Q: What does r2SCAN meta-GGA give for La<sub>3</sub>ScMn<sub>2</sub>O<sub>8</sub> (P4mm)?
A: The net magnetic moment is 0.64 μB per atom.

Task: estimate the GGA-PBE result for BaCaIrO<sub>4</sub> (I4mm) (cell parameters taken from BaSrIrO<sub>4</sub>).
Answer: net magnetic moment 0.08 μB per atom

Q: What does revPBE give for Bi2FeAlO6 (Pmm2) (+2% biaxial strain in the (001) plane) (remark: not the ground state)?
A: The net magnetic moment is 0.50 μB per atom.

Q: What does revTPSS give for L12 Fe<sub>3</sub>Ge?
A: The net magnetic moment is 1.60 μB per atom.
Experimentally, it has a net moment of 1.65 μB/atom (by magnetisation measurements).

Task: estimate the GGA-PBE result for Fe<sub>3</sub>CoB<sub>4</sub> (Imm2) (-0.5% [100] uniaxial strain).
Answer: net magnetic moment 0.54 μB per atom

Task: estimate the WC result for GdYPt<sub>2</sub>Pb<sub>2</sub> (R3m).
Answer: net magnetic moment 1.23 μB per atom

Q: What does PBE+U give for Ag<sub>2</sub>CoFeF<sub>7</sub> (Ima2)?
A: The net magnetic moment is 0.18 μB per atom.

Q: What does DFT-LDA give for Li<sub>2</sub>FeTe<sub>2</sub> (P-4m2) ((001)-plane biaxial strain: +1%) (remark: not the ground state)?
A: The net magnetic moment is 0.80 μB per atom.